First-principles data

Task: estimate the PBE result for LaYTa2O8 [C2].
Answer: lattice constant a 7.165 Å, lattice constant b 11.32 Å, lattice constant c 5.148 Å, density 7.460 g/cm³, mean distance to the nearest neighbour 1.982 Å and β of the conventional cell 130.1 °

Q: What does PBE give for a sheet of HfSe6Ti2 (in-plane uniaxial ε = -1.2%, ⊥ shortest lattice translation)?
A: The work function is 5.2 eV.

Q: What does PBE+U give for monoclinic Cu3GaMn3O8 [C2/m]?
A: The energy of formation is -1.4 eV per atom.

Task: estimate the PBE result for fluorite-type H2La [Fm-3m].
Answer: lattice constant a 5.660 Å, density 5.163 g/cm³ and mean distance to the nearest neighbour 2.451 Å
Experimentally, H2La (Fm-3m) has a = 5.667 Å (fluorite, X-ray diffraction) and a density of 5.14 g/cm³ (fcc).

Task: estimate the HSE06 result for YPb2NbO6 [P4/mmm] (on the lattice of ScPb2NbO6).
Answer: calculated smallest direct gap 2.110 eV

Q: What does PBEsol give for FePtPdNi [Pmmm] (-1% uniaxial strain along [010])?
A: The lattice constant a is 3.645 Å, the lattice constant b is 3.758 Å, the lattice constant c is 3.822 Å, the density is 13.20 g/cm³, the mean distance to the nearest neighbour is 2.618 Å and the shortest distance from Pt to its first shell of neighbours is 2.618 Å.

Q: What does Vashishta (force field) give for 24R-CSi (under 3 GPa pressure)?
A: The volume is 10 Å³ per atom.
Measurements on CSi (24-layer polytype, R3m) at ambient pressure find a volume of 10.37 Å³/atom (diffraction).

Q: What does rigid-ion Morse (force field) give for K2NiF4-type O4Sr2Zr (biaxial ε∥ = -4.5%, (001) plane)?
A: The energy relative to the unstrained cell is 77.01 meV/atom and the mean in-plane stress, positive in tension is -19.54 GPa.

Q: What does r2SCAN give for B-O5Ta2 (biaxial ε∥ = +1.2%, (001) plane)?
A: The longest distance from Ta to its first shell of neighbours is 2.157 Å and the strain normal to the (001) plane is -0.929 %.

Task: estimate the PBEsol result for Co3NiGe2 [Pm] (+3% shear strain between [100] and [010]).
Answer: net moment 0.3 μB per atom

Task: estimate the MACE-MPA-0 (machine-learned potential) result for Ba3SrSn4O12 [Pmm2].
Answer: volume 14 Å³ per atom

Task: estimate the PBE+D3(BJ) result for hexagonal BrNbP [P-6m2] (biaxial ε∥ = -0.5%, (0001) plane).
Answer: density of states within about 0.4 eV of the Fermi level 0.669 states/eV per atom, energy relative to the unstrained cell 0.541 meV/atom and mean in-plane stress, positive in tension -0.849 GPa

Task: estimate the PBEsol result for rhombohedral AgAlO8Pt3 [R3m] (biaxial ε∥ = -2%, (0001) plane).
Answer: mean electron mass 0.96 electron masses

Q: What does PBE+D3(BJ) give for 3R-MoSSe [R3m] ((0001)-plane biaxial strain: +2%, cell clamped out of plane)?
A: The static permittivity is 14.

Task: estimate the PBE result for rhombohedral ordered Cd0.5Zn0.5Te [R3m] (under 2 GPa pressure).
Answer: volume 31 Å³ per atom

Q: What does PBE give for WTiO4 [Cmmm] (+2.4% uniaxial strain along [100])?
A: The longest distance from O to its first shell of neighbours is 2.030 Å and the mean transverse strain is -0.447 %.

Q: What does r2SCAN give for tetragonal CeNi2Si2 [I4/mmm]?
A: The density of states within about 0.2 eV of the Fermi level is 1.004 states/eV per atom.

Q: What does PBEsol give for HfZrO4 [P-4m2] (+2% uniaxial strain along [001])?
A: The hole mass (harmonic mean over directions) is 1.231 m_e, the energy relative to the unstrained cell is 3.681 meV/atom and the uniaxial stress, positive in tension is 5.207 GPa.

Task: estimate the PET-OMAD-S+D3(BJ) (machine-learned potential) result for monoclinic ordered In0.75Ga0.25Se [Cm].
Answer: energy of formation -0.4 eV per atom

Q: What does PBE give for monoclinic NbSe2Te2Zr [P2/m] (remark: doubtful: it includes the strain energy of another functional's geometry)?
A: The energy of formation is -0.8 eV per atom.

Q: What does LDA give for monoclinic AgCu5Sn2 [Pm] (uniaxial [001] strain of +1.6%)?
A: The lattice constant a is 4.779 Å, the lattice constant b is 4.269 Å, the lattice constant c is 5.567 Å, the density is 9.695 g/cm³, the mean distance to the nearest neighbour is 2.605 Å and the shortest distance from Sn to its first shell of neighbours is 2.690 Å.

Task: estimate the PBEsol result for YSc2GaN4 [I4/mmm] (-1% biaxial strain in the (100) plane).
Answer: volume 12 Å³ per atom

Q: What does PW91 give for tetragonal Co4Nb3Ti [P4/mmm] (biaxial ε∥ = +2%, (001) plane)?
A: The net moment is 0.7 μB per atom.

Q: What does PBE give for a sheet of PtS2Se2Sn (both in-plane lattice constants changed by -1.2%)?
A: The mean distance to the nearest neighbour is 2.481 Å, the height between the outermost atoms is 2.956 Å, the shortest distance from Se to its first shell of neighbours is 2.508 Å and the longest distance from Se to its first shell of neighbours is 2.703 Å.